{"compound": "HfZrS₄", "space_group": "P3̄m1, trigonal", "method": "B3LYP", "calculated energy gap [eV]": 1.95}
{"compound": "TaPbSe₂", "space_group": "P6̄m2, hexagonal", "system": "(112̄0) face, 5.2 Å slab", "experiment": "bulk TaPbSe2 (P-6m2): band gap = 0 eV (a metal, no gap)", "method": "DFT-PBE", "calculated energy gap [eV]": 0.00}
{"compound": "Ba₃GaN₃", "space_group": "P6₃/m, hexagonal", "system": "(0001) face, 11.4 Å slab", "method": "PBE0@PBE", "calculated energy gap [eV]": 2.21}
{"compound": "AlN", "space_group": "F-43m", "system": "(110) surface, 4.7 Å film", "experiment": "bulk AlN (zinc blende, F-43m): band gap = 5.34 eV (indirect)", "method": "SCAN", "calculated energy gap [eV]": 1.94}
{"compound": "LiScNCl", "space_group": "R3m", "method": "DFT-HSE06", "calculated energy gap [eV]": 4.85}
{"compound": "chalcopyrite BeSiAs2", "space_group": "I-42d", "system": "(110) surface, 7.5 Å film", "method": "HSE06@PBE", "calculated energy gap [eV]": 1.16}
{"compound": "rutile-type SiO₂", "system": "(001) face, 5.4 Å slab", "experiment": "bulk SiO2 (P42/mnm): optical gap = 8.75 eV (single crystal, 290 K, optical absorption threshold)", "method": "HSE06@PBE", "calculated energy gap [eV]": 6.25}
{"compound": "Sr₄Pd₈As₄BiSbP₂", "space_group": "I4mm, tetragonal", "method": "DFT-r2SCAN", "calculated energy gap [eV]": 0.00}
{"compound": "LiCuS", "space_group": "P63/mmc", "system": "(11-20) surface, 3.9 Å film", "experiment": "LiCuS (phase not stated): optical gap = 2.0 eV (indirect transition assumed, sputtered film, optical transmission and reflection)", "method": "DFT-r2SCAN", "calculated energy gap [eV]": 2.72}
{"compound": "Fe₃Co", "space_group": "Pmma, orthorhombic", "system": "(100) face, 5.9 Å slab", "method": "DFT (LDA)", "calculated energy gap [eV]": 0.00}
{"compound": "alpha-SnSe", "space_group": "Pnma, orthorhombic", "experiment": "band gap = 0.9 eV (Pnma, indirect)", "method": "HSE06@PBE", "remark": "doubtful", "calculated energy gap [eV]": 1.21}
{"compound": "YLuSe₂F₂", "space_group": "R3̄m, rhombohedral", "method": "DFT-PBE", "calculated energy gap [eV]": 1.80}
{"compound": "MgCd₃I₈", "system": "free-standing 2D crystal", "method": "revTPSS", "calculated energy gap [eV]": 2.61}
{"compound": "CaZn₂As₂", "space_group": "P3̄m1, trigonal", "method": "DFT-PBEsol", "calculated energy gap [eV]": 0.32}
{"compound": "NaLi6Sc", "space_group": "R-3m", "system": "(10-10) surface, 7.2 Å film", "method": "RPBE", "calculated energy gap [eV]": 0.00}
{"compound": "Bi₃SbSe₃Te₃", "space_group": "Pm, monoclinic", "system": "free-standing 2D crystal, thickness 1 layer", "method": "DFT (LDA)", "calculated energy gap [eV]": 0.85}
{"compound": "Cd₂HfSnO₆", "space_group": "R3, rhombohedral", "method": "mBJ", "calculated energy gap [eV]": 3.96}
{"compound": "Al₄PAs₃", "space_group": "Pmm2, orthorhombic", "method": "DFT-HSE06", "calculated energy gap [eV]": 2.09}
{"compound": "2H-WTe₂", "system": "free-standing 2D crystal, 4 ML", "experiment": "WTe2 (1T' monolayer, Pmn21): band gap = 0.06 eV (monolayer, film, doped, ARPES)", "method": "HSE06@PBE", "remark": "doubtful: the step to a band edge, which was taken from another method's bands, may not hold here", "calculated energy gap [eV]": 1.31}
{"compound": "matlockite-type SrFBr", "system": "(100) face, 4.2 Å slab", "method": "rVV10", "calculated energy gap [eV]": 4.43}
{"compound": "Ge₄Si", "space_group": "C2/m, monoclinic", "system": "(100) face, H-passivated thin film, t = 17.1 Å", "experiment": "bulk Ge0.8Si0.2 (alloy, Fd-3m): band gap = 0.86 eV (single crystal)", "method": "HSE06@PBE", "calculated energy gap [eV]": 1.33}
{"compound": "MgCdS₂", "space_group": "P3m1, trigonal", "system": "(112̄0) face, 8.2 Å slab", "method": "PW91", "calculated energy gap [eV]": 2.43}
{"compound": "reidite (ZrSiO4)", "space_group": "I41/a", "system": "(001) surface, 10.6 Å film", "experiment": "bulk ZrSiO4 (amorphous): band gap = 6.0 eV", "method": "DFT-PBE", "calculated energy gap [eV]": 3.98}
{"compound": "Ge₂SnN₄", "space_group": "Pm, monoclinic", "method": "vdW-DF-cx", "calculated energy gap [eV]": 1.13}